Calculated properties

Formula  Space group  System  Method  Remark  Result  expt.
cubic cesium silver indium chloride  -  -  LDA  -  lattice parameter along the a axis 10.193 Å  a = 10.469 Å (213 K, diffraction)
K$_2$Hg(CN)$_4$  Fd$\bar{3}$m, No. 227  -  vdW-DF2  -  elastic tensor component C$_{33}$ 21.5 GPa; elastic tensor component C$_{44}$ 1.6 GPa; elastic tensor component C$_{66}$ 1.6 GPa  -
C15 ZrZn2  Fd-3m  -  vdW-DF-cx  -  lattice parameter along the a axis 7.302 Å  a = 7.396 Å (MgCu2 (C15) type, at 35 at.% Zr)
NiWO4  P2/c  -  r2SCAN0  -  calculated direct band gap 5.50 eV  NiWO4 (P2/c): smallest direct gap 3.0 eV (nanostructure, UV-Vis-NIR absorbance)
CePt  Cmcm  -  B3LYP  -  spin magnetic moment μ$_S$ on the cerium atom 1.03 μB  -
delta-MoN  P63mc  -  PBE+D3  -  elastic tensor component C$_{33}$ 772 GPa; elastic tensor component C$_{44}$ 281 GPa; elastic tensor component C$_{66}$ 183 GPa  -
GdSi  Pnma, No. 62  -  HSE06  -  formation energy -0.84 eV per atom  -
CsLiSO$_4$  Pnma, No. 62  -  LAK  -  formation energy -2.08 eV per atom  -
euclase (BeAlSiO$_4$(OH))  -  -  B3LYP  -  lattice parameter along the a axis 4.659 Å; unit-cell edge length b 14.439 Å; lattice constant c 4.803 Å; angle β between lattice vectors a and c 100.42 °  c = 4.633 Å (euclase, monoclinic, single crystal, 300 K, P21/a setting, single-crystal XRD, on the paper's own axes)
inverse spinel NiFe$_2$O$_4$  Imma, No. 74  -  r2SCAN+rVV10  with HSE06's ε∞  highest zone-center phonon frequency with LO-TO splitting 712 cm^-1  -
pyrite FeS$_2$  -  r²SCAN-relaxed geometry  PBEsol  on the structure from r²SCAN  optical permittivity ε$_{opt}$ 21.0  electronic permittivity 19.8 (298 K)
Pb$_4$Ga$_4$GeS$_{12}$  P$\bar{4}$2$_1$c, No. 114  -  AM05  -  volume per atom 23.9 Å³ per atom  volume 23.43 Å³/atom (293 K, diffraction)